Calculated properties

(100) GaAl2P3 surface (I-4m2, #119), 3.9 Å thick by PBEsol → ionization potential 5.9 eV
monoclinic HfO2 (P21/c), (010) surface, 7.8 Å film by PBE → ionization potential 3.7 eV
ZrO2 (Pca21), (100) surface, 7.9 Å film by vdW-DF-cx → ionization potential 7.1 eV
ZnAlGaP2I2, freestanding sheet by PBE+D3(BJ) (remark: doubtful) → ionization potential 5.4 eV
(100) rutile TiO2 surface (P42/mnm, #136), 11.6 Å thick by PBE → ionization potential 7.6 eV; vs lab value: TiO2 (P42/mnm): ionisation energy = 8.2 eV ((110) face)
BiSbTe3 (P2/m), sheet, 2 layers by SCAN → ionization potential 4.9 eV
(0001) CoAlO3 surface (R-3, #148), 8.6 Å thick by SCAN → ionization potential 8.0 eV
(010) CuTe2Br surface (P21/c, #14), 9.6 Å thick by BLYP+D3(BJ) → ionization potential 5.1 eV
(100) Al3P2As surface (Pmn21, #31), 9.9 Å thick by r²SCAN+D3(BJ) → ionization potential 5.9 eV
low cristobalite (SiO2), (100) surface, 7.5 Å thick by HSE06 → ionization potential 9.4 eV; vs lab value: SiO2 (amorphous): ionisation energy = 9.4 eV
(010) RbKCu2O4 surface (Amm2, #38), 4.7 Å thick by PBEsol → ionization potential 3.2 eV
(100) InGa2As3 surface (Imm2, #44), 4.1 Å thick by LDA → ionization potential 5.4 eV
4H-SnS2, freestanding sheet, 5-layer slab by PBE+D3(BJ) (remark: doubtful) → ionization potential 6.6 eV; vs lab value: SnS2 (P-3m1): ionisation energy = 6.54 eV
Hg2GeO4 (Fddd, #70), freestanding sheet, 1-layer by PBE+D3(BJ) → ionization potential 6.8 eV
(11-20) BAlN2 surface (P3m1, #156), 8.6 Å thick by PBE+D3(BJ) → ionization potential 5.1 eV
(110) ZB GaAs surface, 12.1 Å thick by WC → ionization potential 4.9 eV; vs lab value: ionisation energy = 5.4 eV (single crystal, (110) face, cleaved surface, photoelectric yield spectra)